According to HSE06@PBE, Mg2ZnO3 (space group P3m1) ((0001) plane strained biaxially by -2.4%, remaining dimensions unchanged) has a computed band gap of 3.97 eV.

According to r2SCAN, In5AlP5As (space group P3m1) has an average electron effective mass of 0.08 m_e.

At the r2SCAN level, W3MoGeSi7 (space group Pm) (under biaxial strain of -3% in the (010) plane) shows a d_max from Ge to its first coordination shell of 2.643 Å and a lattice strain Δd/d_0 of the (010) planes of 1.047 %.

According to HSEsol, ordered Sn0.0625Ge0.1875Si0.75 (space group R3m) has a computed lowest direct band-gap energy E_dir of 0.983 eV.

According to HSE06, Ba2FeTaO6 (space group Fm-3m) has a magnetic moment per atom of 0.50 μ_B/atom.

At the HSEsol level, a sheet of InScS3 shows an E_vac − E_CBM of 5.66 eV.

According to r2SCAN, Al8AsPSb6 (space group Amm2) has an average electron effective mass of 0.24 m_e.

At the rev-vdW-DF2 level, CaCl2 (space group R-3m) shows a volume per atom of 27.3 Å³ per atom. In experiments on CaCl2 (Pnnm), the volume is 28.09 Å³/atom (diffraction).